r²SCAN+D3(BJ) gives Li2SiS3 (space group Cmc2_1, No. 36) (under an applied pressure of 2 GPa) an εs of 6.4.

vdW-DF predicts that chalcopyrite CuInS2 (space group I-42d) (at 4.5 GPa) has a calculated electronic band gap of 0.56 eV. When CuInS2 (chalcopyrite, I-42d) at ambient pressure is measured, the band gap is 1.53 eV (single crystal, 300 K, spectroscopic ellipsometry).

PET-OMat-S (machine-learned potential) gives Cu6In2N (space group Fm-3m, No. 225) a ΔHf of 0.19 eV atom⁻¹.

r2SCAN meta-GGA gives Ni8Sn (space group I4/mmm, No. 139) ((001) biaxial strain, ε = -1.5%) a density of states within about 0.2 eV of the Fermi energy of 1.045 states/eV per atom, a spin polarization ratio near the Fermi energy of -64.16 %, a largest on-site spin moment of 0.622 Bohr magnetons, a strain energy per atom of 4.119 meV/atom and an avg. in-plane stress (+ = tension) of -4.040 GPa.

HSE12s predicts that PrHI2 (space group P6_3/mmc, No. 194) has a largest on-site spin moment of 1.921 Bohr magnetons.

r²SCAN+rVV10 predicts that K2InCoO4 (space group Cm, No. 8) has a total magnetic moment per atom of 0.00 Bohr magnetons per atom.

DFT-LDA predicts that LaPt3Ga4 (space group P4/mmm, No. 123) has a ΔHf of -0.81 eV atom⁻¹.

GGA-PBEsol predicts that CaMg2AsBi (space group P3m1, No. 156) (remark: doubtful) has a mean clamped-ion dielectric constant of 11.77, an isotropic average of the lattice thermal conductivity tensor at room temperature of 2.958 W/m·K, a lattice thermal conductivity perpendicular to the c axis at room temperature of 2.876 W/m·K, a c-axis phonon thermal conductivity κph at room temperature of 3.123 W/m·K, an isotropic average of the lattice thermal conductivity tensor at room temperature in the absence of isotopic disorder of 2.969 W/m·K and a n_avg (long-wavelength limit, mean over directions) of 3.430.